trigonal Ac1 Li2 Na1 Sb2 [P-3m1]
functional: PET-OMat-S (machine-learned potential)
lowest q = 0 optical phonon frequency ν_opt (minus sign if imaginary): 72.74 cm⁻¹

CaSnTeO6 [P312], +2% uniaxial strain along [1-100]
functional: DFT (PBEsol)
hole eff. mass (directional harmonic avg.): 3.392 m₀
strain energy per atom: 2.703 meV atom⁻¹
σ_uniaxial (tensile > 0): 3.363 GPa

tetragonal Fe1 Mo4 W5 [P4/mmm]
functional: DFT (PBEsol)
net spin moment: 0.2 μB per atom

monoclinic Al2 S2 Se3 [Cm], on the lattice of Ga2Se3S2
functional: r2SCAN meta-GGA
incompressibility: 23 GPa

monoclinic Au2 Co2 O6 Te1 [C2/m], +1.5% biaxial strain in the (010) plane
functional: HSE06 hybrid DFT
calculated VBM–CBM gap: 1.1 eV

rhombohedral O9 Sr3 Y4 [R3]
functional: r2SCAN meta-GGA
calculated direct band gap: 4.242 eV

rhombohedral As3 B5 P1 Sb1 [R3m], +2% biaxial strain in the (10-10) plane
functional: r2SCAN meta-GGA
atomic volume: 15 Å³ per atom

cubic Co1 Mn2 Si1 [F-43m]
functional: r2SCAN meta-GGA
atomic volume: 12 Å³ per atom

SrN6 [P21/m], +1% uniaxial strain along [100]
functional: PET-OMAD-S (machine-learned potential)
atomic volume: 14 Å³ per atom

triclinic C10H8BF2N2 [P-1]
functional: PET-MAD-S 1.6+D3(BJ) (machine-learned potential)
formation energy from the elements: -0.4 eV/atom

monoclinic Al2 Co1 Ge2 [C2/m]
functional: MACE-MPA-0 (machine-learned potential)
incompressibility: 102 GPa

orthorhombic iodine pentafluoride (IF5) [Cmc2_1], at 4 GPa
functional: HSE06+D3
atomic volume: 14 Å³ per atom
measured: IF5 (C2/c) at ambient pressure: volume 15.91 Å³/atom (diffraction)